Formula	Symmetry	System	Method	Result	measured
Sn3Ge2Si7	#156	+2% biaxial strain in the (11-20) plane, other dimensions held	DFT-HSE06	calculated smallest direct gap 0.504 eV	-
Ag3TlZrS4	#215	-	optB88-vdW	calculated smallest direct gap 2.507 eV	-
KAuPSe3	C2/m	-	ωB97X	calculated smallest direct gap 6.556 eV	band gap = 1.93 eV (powder, 295 K, diffuse reflectance absorption edge)
silver(I) carbonate	#11	-	DD-r2SCANH	calculated smallest direct gap 3.303 eV	-
Ag3AsS4	Pmn21	+6.75% shear strain between [100] and [010]	DFT-HSE06	calculated smallest direct gap 1.685 eV; hole mass (harmonic mean over directions) 0.986 m_e; energy relative to the unstrained cell 4.335 meV/atom; shear stress 0.895 GPa	-
TiNiGe half-Heusler	-	-	HSEsol	calculated smallest direct gap 1.851 eV; hole mass (harmonic mean over directions) 0.730 m_e; shear modulus (Hill average) 99.68 GPa; Young's modulus (Hill average) 251.4 GPa; elastic constant C11 287.0 GPa; elastic constant C12 119.3 GPa	-
tetrachlorosilane	#217	on the lattice of SiBr4	rev-vdW-DF2	calculated smallest direct gap 5.824 eV	-
2H delafossite silver aluminum oxide	-	+6.75% shear strain between [0001] and [11-20]	r2SCAN0	calculated smallest direct gap 5.297 eV	-